First-principles data

monoclinic ScInYGaN4 (space group P2/m), neutral yttrium vacancy defect, 32-atom host supercell, chemical potentials taken from the elemental phases by optB88-vdW (remark: doubtful: it includes the strain energy of another functional's geometry) => formation energy 7.93 eV
orthorhombic MgCoGeO4 (space group Imma), gallium dopant on a germanium site, 1/4 substitution by PBEsol+U (remark: doubtful) => net spin moment of the cell 0.000 μB, largest spin moment on one atom 2.803 μB
tetragonal Sr2HfZrO6 (space group I4/m), nitrogen dopant on an oxygen site (2-fold site), 1/18 substitution by PBE => lattice constant a 5.796 Å, lattice constant c 8.435 Å, mean distance from the doped site to its 2 nearest neighbours 2.146 Å, change in volume per atom 0.641 %
epsilon-iron monosilicide, manganese dopant on an iron site, 6.25% Mn doping by r²SCAN (remark: doubtful: the moment doesn't fit the electron count, so bands are partly filled on this k-mesh) => net spin moment of the cell 17.56 μB, largest spin moment on one atom 2.652 μB
orthorhombic Na3Ba2SrP3 (space group Amm2) by r2SCAN+SOC => formation energy -0.98 eV/atom
(11-20)-oriented rhombohedral Al2NP surface (space group R3m), 6.9-Å-thick slab by PBEsol => ionization energy 5.27 eV
(110)-oriented tetragonal TiWRu2 surface (space group P4/mmm), 6.3-Å-thick slab by PBE => work function 4.55 eV
Zn2SSe (space group P3m1), (11-20) surface, 7.8 Å film by PET-OMat-S (machine-learned potential) => surface energy 0.28 J/m2
(100)-oriented orthorhombic CsCuO surface (space group Cmcm), 8.9-Å-thick slab by PBEsol => electron affinity 1.68 eV
(100)-oriented orthorhombic MnFeGaBi surface (space group Pmn21), 4.1-Å-thick slab by PBE => net magnetic moment 1.40 μB/atom
tetragonal ZrHfO4 (space group P-4m2), neutral hafnium-on-zirconium antisite, biaxial ε_∥ = +1% on (001), 24 atoms/cell by AM05 => calculated widest gap near the Fermi level 4.011 eV, calculated gap between filled and empty levels 4.011 eV
(010)-oriented monoclinic Sn2Sb2Te5 surface (space group Cm), 6.2-Å-thick slab by PBEsol => surface energy 0.18 J/m2
(001)-oriented gamma-lithium metaaluminate surface, 4.7-Å-thick slab by PBE0@PBE => calculated band gap 5.87 eV
monoclinic InGaAlAs3 (space group Cm), lead dopant on a gallium site (site 2 of 2), 1/6 substitution by revPBE+D3(BJ) (remark: doubtful: it includes the strain energy of another functional's geometry) => substitution energy 1.76 eV
cubic SnGe (space group F-43m), neutral fluorine at an interstitial site, 32-atom simulation cell by PBE (remark: doubtful) => density of states within about 0.4 eV of the Fermi level 0.131 states/eV per atom
monoclinic CoIrCl6 (space group C2), ultrathin sheet, 1 layer thick by rev-vdW-DF2 => electron affinity 5.44 eV
(010)-oriented monoclinic YScN2 surface (space group C2/m), 5.0-Å-thick slab by PBEsol => electron affinity 2.91 eV
monoclinic Mg2GeSiN4 (space group Pc) by PBEsol => lattice constant a 5.087 Å, lattice constant b 5.388 Å, lattice constant c 8.278 Å, density 3.802 g/cm³, mean distance to the nearest neighbour 1.843 Å, β of the conventional cell 127.8 °
RbO3Br (space group R3m) by PBEsol+D3(BJ) => volume 16.6 Å³/atom
orthorhombic Ge7Si (space group Amm2), neutral germanium-on-silicon antisite, 32-atom simulation cell by PBEsol => mean outward shift of the defect site's first shell of neighbours 0.039 Å, largest shift of a host atom 0.042 Å
HfTiSi4 (space group F222), Nb substituting for Hf, 1 in 6 by PBE => substitution energy -0.32 eV
Hf2TiC3 (space group P2/m), V substituting for Ti, 1 in 4 by PBEsol => substitution energy 1.24 eV
Si2CO2, Al substituting for Si in a sheet, 1 in 8 by PBEsol (remark: doubtful) => work function 7.04 eV
rock-salt LaS (space group Fm-3m), (001) surface, 14.5 Å film by PBEsol => density of states within about 0.2 eV of the Fermi level 0.440 states/eV per atom
(110)-oriented cubic CaMgGe surface (space group F-43m), 19.2-Å-thick slab by HSE06@PBE => calculated smallest direct gap 1.162 eV
orthorhombic TiNiGe (space group Pnma) by PET-OMat-S (machine-learned potential) => volume 14.0 Å³/atom
(001)-oriented β-iron monoboride surface, 9.9-Å-thick slab by PW91 => net magnetic moment 0.83 μB/atom
rhombohedral Si2GeSn (space group R3m) by PET-OMat-S (machine-learned potential) => formation energy 0.13 eV/atom
(001)-oriented rock salt hafnium(III) nitride surface, 11.2-Å-thick slab by PBEsol => density of states within about 0.2 eV of the Fermi level 0.304 states/eV per atom
monoclinic BaSnS2 (space group P21/c) by r²SCAN => lattice constant a 6.142 Å, lattice constant b 12.30 Å, lattice constant c 6.302 Å, density 4.494 g/cm³, mean distance to the nearest neighbour 2.707 Å, β of the conventional cell 96.49 °; vs experiment: a = 6.092, b = 12.162, c = 6.246 Å (monoclinic, P21/c setting, powder XRD, on the paper's own axes), density 4.6298 g/cm³ (monoclinic, from X-ray cell)
(110)-oriented tetragonal TiCu2Al surface (space group P4mm), 10.3-Å-thick slab by PW91 => density of states within about 0.2 eV of the Fermi level 0.768 states/eV per atom
zinc-blende GaP (space group F-43m) by LDA => longitudinal speed of sound in a polycrystal 6.240 km/s, transverse speed of sound in a polycrystal 3.647 km/s, elastic Debye temperature 445.7 K; vs experiment: longitudinal speed of sound 6.32 km/s (298 K), transverse speed of sound 3.75 km/s, Debye temperature 468 K (zincblende)